Task: estimate the r²SCAN result for Ba2Mg2Au2Si3Ge [C2, #5].
Answer: volumetric mass density 6.517 g/cm3, mean NN distance 2.732 Å, a 6.387 Å, unit-cell edge length b 10.92 Å, cell parameter along the c axis 6.388 Å and lattice angle β of the conventional cell 91.02 degrees

In the lab, LaAsTe (Pnma) shows a = 7.835, b = 4.172, c = 10.299 Å (153 K, diffraction, on the paper's own axes).
Task: estimate the HSE result for LaAsTe [Pnma, #62].
Answer: volumetric mass density 6.672 g/cm3, mean NN distance 2.995 Å, a 7.874 Å, unit-cell edge length b 4.168 Å, cell parameter along the c axis 10.36 Å and average bond length from La to its 9 closest atoms 3.253 Å

Task: estimate the r²SCAN result for Ba2Pd4As2BiSb [Cmcm, #63].
Answer: volumetric mass density 8.329 g/cm3, mean NN distance 2.829 Å, a 6.622 Å, unit-cell edge length b 21.48 Å, cell parameter along the c axis 6.621 Å and average bond length from Sb to its 6 closest atoms 2.830 Å

Q: What does r²SCAN give for Zr2TiN3 [P-62c, #190]?
A: The volumetric mass density is 6.160 g/cm3, the mean NN distance is 2.190 Å, the a is 5.350 Å, the cell parameter along the c axis is 5.922 Å, the average bond length from Ti to its 3 closest atoms is 2.194 Å and the average bond length from Zr to its 3 closest atoms is 2.191 Å.

Q: What does GGA-PBEsol give for Ir4Co3Ru2 [Imm2, #44]?
A: The volumetric mass density is 16.73 g/cm3, the mean NN distance is 2.583 Å, the a is 3.710 Å, the unit-cell edge length b is 7.869 Å, the cell parameter along the c axis is 7.805 Å and the average bond length from Co to its 12 closest atoms is 2.613 Å.

Task: estimate the GGA-PBEsol result for CoInAgCu2 [Cmcm, #63].
Answer: volumetric mass density 9.568 g/cm3, mean NN distance 2.544 Å, a 4.100 Å, unit-cell edge length b 16.82 Å, cell parameter along the c axis 4.114 Å and average bond length from Ag to its 12 closest atoms 2.880 Å

Q: What does r²SCAN give for SrCa5V4O14 [Amm2, #38]?
A: The volumetric mass density is 4.305 g/cm3, the mean NN distance is 2.027 Å, the a is 5.308 Å, the unit-cell edge length b is 5.308 Å, the cell parameter along the c axis is 19.60 Å and the average bond length from Sr to its 9 closest atoms is 2.601 Å.

Task: estimate the GGA-PBEsol result for Ni2Co3Ru5 [Amm2, #38].
Answer: volumetric mass density 11.19 g/cm3, mean NN distance 2.523 Å, a 3.621 Å, unit-cell edge length b 3.628 Å, cell parameter along the c axis 18.06 Å and average bond length from Ru to its 12 closest atoms 2.570 Å

Q: What does rev-vdW-DF2 give for Ta4Te7S [Pm]?
A: The volumetric mass density is 8.855 g/cm3, the mean NN distance is 2.705 Å, the a is 6.297 Å, the unit-cell edge length b is 3.637 Å, the cell parameter along the c axis is 13.67 Å and the lattice angle β of the conventional cell is 99.03 degrees.

Q: What does r²SCAN give for Cd4Mg3ZnO8 [P1, #1]?
A: The volumetric mass density is 5.340 g/cm3, the mean NN distance is 2.024 Å, the a is 5.866 Å, the unit-cell edge length b is 6.732 Å, the cell parameter along the c axis is 6.854 Å and the average bond length from Zn to its 4 closest atoms is 1.990 Å.

Task: estimate the r²SCAN result for HfV8Mo2W [P3m1].
Answer: volumetric mass density 9.105 g/cm3, mean NN distance 2.605 Å, a 5.008 Å, cell parameter along the c axis 8.076 Å, average bond length from W to its 16 closest atoms 2.933 Å and average bond length from Mo to its 16 closest atoms 2.955 Å

Q: What does rev-vdW-DF2 give for TaGaOBr2Cl2 [P1]?
A: The volumetric mass density is 4.775 g/cm3, the mean NN distance is 2.404 Å, the a is 6.707 Å, the unit-cell edge length b is 7.739 Å, the cell parameter along the c axis is 8.218 Å and the average Cl nearest-neighbor distance is 2.401 Å.

Experiment gives Sr3SnO (Pm-3m) a density of 4.78 g/cm³ (perovskite type) and a = 5.139 Å (cubic antiperovskite, single crystal, literature diffraction value).
Task: estimate the r²SCAN result for antiperovskite Sr3SnO [Pm-3m, #221].
Answer: volumetric mass density 4.823 g/cm3, mean NN distance 2.790 Å, a 5.154 Å and average bond length from Sr to its 2 closest atoms 2.577 Å

Task: estimate the r²SCAN result for V3Ni2Ir [C2/m, #12].
Answer: volumetric mass density 10.37 g/cm3, mean NN distance 2.540 Å, a 8.248 Å, unit-cell edge length b 3.662 Å, cell parameter along the c axis 5.194 Å and lattice angle β of the conventional cell 109.2 degrees

Task: estimate the HSE result for Mg2Cd4SeS4Te [Cm, #8].
Answer: volumetric mass density 4.314 g/cm3, mean NN distance 2.537 Å, a 21.92 Å, unit-cell edge length b 4.232 Å, cell parameter along the c axis 7.334 Å and lattice angle β of the conventional cell 109.5 degrees

Q: What does GGA-PBEsol give for Zr8CrFe2Pt [C222, #21]?
A: The volumetric mass density is 8.063 g/cm3, the mean NN distance is 2.688 Å, the a is 5.592 Å, the unit-cell edge length b is 8.997 Å, the cell parameter along the c axis is 8.912 Å and the average bond length from Fe to its 10 closest atoms is 2.733 Å.

Task: estimate the HSE result for Sc3AlAs4S16 [I-4, #82].
Answer: volumetric mass density 2.516 g/cm3, mean NN distance 2.211 Å, a 8.505 Å, cell parameter along the c axis 17.79 Å, average bond length from Sc to its 4 closest atoms 2.476 Å and average bond length from Al to its 4 closest atoms 2.272 Å

Q: What does GGA-PBEsol give for CsKMnCl4Br2 [I-4m2, #119]?
A: The volumetric mass density is 3.462 g/cm3, the mean NN distance is 2.584 Å, the a is 7.176 Å, the cell parameter along the c axis is 9.845 Å, the average bond length from K to its 12 closest atoms is 3.560 Å and the average bond length from Cs to its 12 closest atoms is 3.560 Å.

Task: estimate the HSE result for Na6H2ClF3 [Cm, #8].
Answer: volumetric mass density 2.189 g/cm3, mean NN distance 2.365 Å, a 17.90 Å, unit-cell edge length b 3.461 Å, cell parameter along the c axis 6.035 Å and lattice angle β of the conventional cell 109.4 degrees

Q: What does r²SCAN give for Sc6Zn2CS [C2/m, #12]?
A: The volumetric mass density is 3.876 g/cm3, the mean NN distance is 2.450 Å, the a is 11.81 Å, the unit-cell edge length b is 3.490 Å, the cell parameter along the c axis is 9.241 Å and the lattice angle β of the conventional cell is 90.46 degrees.

Task: estimate the r²SCAN result for ordered SrTe0.75Se1.25 [P1, #1].
Answer: volumetric mass density 4.832 g/cm3, mean NN distance 2.790 Å, a 4.892 Å, unit-cell edge length b 9.126 Å, cell parameter along the c axis 9.623 Å and average Se nearest-neighbor distance 2.560 Å

Q: What does HSE give for Pb6Te3Se2S [Pmm2, #25]?
A: The volumetric mass density is 7.919 g/cm3, the mean NN distance is 3.062 Å, the a is 4.440 Å, the unit-cell edge length b is 6.359 Å, the cell parameter along the c axis is 13.49 Å and the average bond length from Se to its 6 closest atoms is 3.127 Å.

Task: estimate the r²SCAN result for GeSnC3 [Imm2, #44].
Answer: volumetric mass density 6.107 g/cm3, mean NN distance 1.797 Å, a 3.199 Å, unit-cell edge length b 16.20 Å, cell parameter along the c axis 4.773 Å and average bond length from Sn to its 4 closest atoms 2.172 Å

Q: What does HSE give for Ca2Pb4Te2Se3S [Pmmm, #47]?
A: The volumetric mass density is 6.619 g/cm3, the mean NN distance is 3.045 Å, the a is 4.358 Å, the unit-cell edge length b is 6.260 Å, the cell parameter along the c axis is 13.18 Å and the average bond length from Te to its 6 closest atoms is 3.158 Å.

Task: estimate the r²SCAN result for ordered Ta1.5Nb0.5O5 [Pm, #6].
Answer: volumetric mass density 5.466 g/cm3, mean NN distance 1.859 Å, a 5.627 Å, unit-cell edge length b 3.564 Å, cell parameter along the c axis 12.05 Å and lattice angle β of the conventional cell 90.02 degrees

Q: What does GGA-PBEsol give for Hf4Ir4Co4Zn3In [P-43m, #215]?
A: The volumetric mass density is 14.40 g/cm3, the mean NN distance is 2.647 Å, the a is 6.162 Å, the average bond length from In to its 8 closest atoms is 2.710 Å and the average bond length from Zn to its 8 closest atoms is 2.655 Å.

In experiments on ScRe2 (P63/mmc), a = 5.264, c = 8.584 Å (MgZn2 type (C14)).
Task: estimate the GGA-PBEsol result for ScRe2 [P63/mmc].
Answer: volumetric mass density 13.70 g/cm3, mean NN distance 2.723 Å, a 5.240 Å, cell parameter along the c axis 8.511 Å and average Sc nearest-neighbor distance 3.037 Å

Task: estimate the r²SCAN result for Ba2CuAgF12 [C2/m, #12].
Answer: volumetric mass density 4.932 g/cm3, mean NN distance 2.007 Å, a 10.31 Å, unit-cell edge length b 7.479 Å, cell parameter along the c axis 6.427 Å and lattice angle β of the conventional cell 113.7 degrees

Q: What does HSE give for Cd4MgZnS6 [P1, #1]?
A: The volumetric mass density is 4.218 g/cm3, the mean NN distance is 2.441 Å, the a is 7.057 Å, the unit-cell edge length b is 7.061 Å, the cell parameter along the c axis is 7.071 Å and the average bond length from Mg to its 4 closest atoms is 2.443 Å.

Q: What does HSE give for YMn3Al3GaO12 [R-3, #148] (remark: not the ground state)?
A: The volumetric mass density is 5.296 g/cm3, the mean NN distance is 1.928 Å, the a is 10.20 Å, the cell parameter along the c axis is 6.230 Å, the average bond length from Al to its 6 closest atoms is 1.901 Å and the average bond length from Ga to its 6 closest atoms is 1.955 Å.

Task: estimate the r²SCAN result for Zr2TiCo6P6 [Fmmm, #69].
Answer: volumetric mass density 6.862 g/cm3, mean NN distance 2.308 Å, a 5.195 Å, unit-cell edge length b 9.206 Å, cell parameter along the c axis 15.58 Å and average bond length from Zr to its 16 closest atoms 2.891 Å

Task: estimate the HSE result for Ag2AlGaTe4 [P21, #4].
Answer: volumetric mass density 5.605 g/cm3, mean NN distance 2.675 Å, a 7.568 Å, unit-cell edge length b 8.417 Å, cell parameter along the c axis 8.398 Å and lattice angle β of the conventional cell 114.3 degrees